Computed values

Within r2SCAN+rVV10, KNaAl2Se4 (C2) is found to have a volume of 27.2 Å³/atom. tetragonal Li4ZnO3 (I-4m2, no. 119) was studied in r2SCAN+D4, where its volume equals 8.9 Å³/atom. Within DFT-r2SCAN, monoclinic La2FePtO6 (C2/m, no. 12) is found to have a volume of 12.6 Å³/atom. Within r2SCAN+rVV10, monoclinic Cd5Te4Cl2 (C2/c, no. 15) is found to have a volume of 31.7 Å³/atom. Within DFT-r2SCAN, rock-salt TaC (Fm-3m) is found to have a volume of 11.1 Å³/atom. Experiment gives it a volume of 11.04 Å³/atom (diffraction). tetragonal TlCuTe2 (P4/nmm, no. 129) was studied in r2SCAN+rVV10, where its volume equals 28.0 Å³/atom. orthorhombic Tl3OBr (Pmma, no. 51) was studied in r2SCAN+rVV10, where its volume equals 26.5 Å³/atom. rhombohedral V2CN (R-3m, no. 166) was studied in DFT-r2SCAN, where its volume equals 8.8 Å³/atom. trigonal CsAu3S2 (P-3m1, no. 164) was studied in r2SCAN+rVV10, where its volume equals 27.8 Å³/atom. As measured, CsAu3S2 (P-3m1) has a volume of 28.11 Å³/atom (diffraction). triclinic KC4N3 (P-1, no. 2) was studied in DFT-r2SCAN, where its volume equals 17.9 Å³/atom. Within r2SCAN+rVV10, Cs2GeO3 (Cmcm) is found to have a volume of 21.8 Å³/atom. Measurements on Cs2GeO3 (P21/c) find a volume of 22.51 Å³/atom (diffraction). hexagonal Tl3PO4 (P6_3, no. 173) was studied in r2SCAN+rVV10, where its volume equals 18.6 Å³/atom.